| formula | space group | system | functional | remark | result | experiment |
|---|---|---|---|---|---|---|
| cubic ZrSi | F-43m, #216 | - | GGA-PBEsol | - | ΔE relative to Cmcm 1512 meV atom⁻¹ | - |
| monoclinic InTlCaBrCl3 | Cm, #8 | - | PET-OMAD-S (machine-learned potential) | - | E_form -1.5 eV per atom | - |
| orthorhombic Nb2Ti2SeS | Imma, #74 | - | LDA | - | average DOS within approximately ±0.4 eV of the Fermi level 0.658 states/eV per atom | - |
| tetragonal AlGaAg2O4 | I-4, #82 | - | SevenNet-0 (machine-learned potential) | doubtful: the cell is unstable against strain in DFT | compression modulus 106 GPa | - |
| Sr3SeTe2 | Immm | - | AFQMC | - | atomisation energy per atom 4.183 eV per atom | - |
| trigonal Pt3ZrS8 | P-3m1, #164 | - | PET-OMat-S+D3(BJ) (machine-learned potential) | without LO-TO splitting | highest-frequency Γ mode without LO–TO splitting 347 1/cm | - |
| trigonal PbBaSO6 | P312, #149 | - | LDA | - | Debye temperature from elastic constants 341.0 K | - |
| Pd7Zn | Fm-3m | - | GGA-PBEsol | - | average DOS within approximately ±0.2 eV of the Fermi level 1.426 states/eV per atom; Voigt–Reuss–Hill shear modulus 55.76 GPa; modulus of elasticity (Hill average) 152.7 GPa; single-crystal elastic constant C11 238.8 GPa; single-crystal elastic constant C12 173.0 GPa; single-crystal elastic constant C44 79.44 GPa | - |
| tetragonal Ta2VB2 | P4/mbm, #127 | fixed VMo2B2 cell | HSE06 | - | average DOS within approximately ±0.2 eV of the Fermi level 0.234 states/eV per atom | - |
| orthorhombic ZrRb2ClI2Br3 | Fmm2, #42 | - | PET-MAD-S 1.6 (machine-learned potential) | - | E_form -1.9 eV per atom | - |
| tetragonal AlAuI4 | I-4, #82 | - | PET-OMAD-S+D3(BJ) (machine-learned potential) | - | single-crystal elastic constant C44 14.63 GPa; Poisson's ratio νH in the Hill approximation 0.271; aggregate compressional wave velocity VP 2.243 km/s; transverse elastic wave velocity in the polycrystal 1.257 km/s; Debye temperature from elastic constants 129.2 K | - |
| cubic Mo | Im-3m, #229 | uniaxially strained by -1% along [110] | r²SCAN | - | average DOS within approximately ±0.2 eV of the Fermi level 0.566 states/eV per atom; Fermi-surface average of vF 8.418 10⁵ m/s; polarization-averaged intraband plasma energy 8.734 eV; product of resistivity and electron mean free path, averaged over directions 6.180 10⁻¹⁶ Ω m²; ΔE vs. the undeformed cell 1.655 meV atom⁻¹; uniaxial normal stress (compression negative) -3.338 GPa | Mo (Im-3m): product of resistivity and mean free path 6.2 10⁻¹⁶ Ω m² (film, 295 K, by Fuchs' model, Fuchs-Sondheimer fit of resistivity against thickness); unstrained Mo (Im-3m): plasma energy 7.46 eV (by Drude fit to optical constants) |
| ZrTaSi2 | Pmc21 | - | r²SCAN | - | electron-phonon coupling strength λ 0.459; 300 K electron mean free path 5.800 nm | - |
| tetragonal Ga3La2Sr | P4/mmm, #123 | - | MACE-MPA-0 (machine-learned potential) | - | single-crystal elastic constant C44 30.38 GPa; Poisson's ratio νH in the Hill approximation 0.273; aggregate compressional wave velocity VP 3.489 km/s; transverse elastic wave velocity in the polycrystal 1.951 km/s; Debye temperature from elastic constants 213.9 K | - |
| tetragonal Cd5S3Se2 | I-4m2, #119 | uniaxially strained by +1% along [001] | HSE06 | - | calculated VBM–CBM gap 1.7 eV | - |
| rhombohedral Ti3O | R-3c, #167 | - | WC | - | average DOS within approximately ±0.2 eV of the Fermi level 0.580 states/eV per atom | - |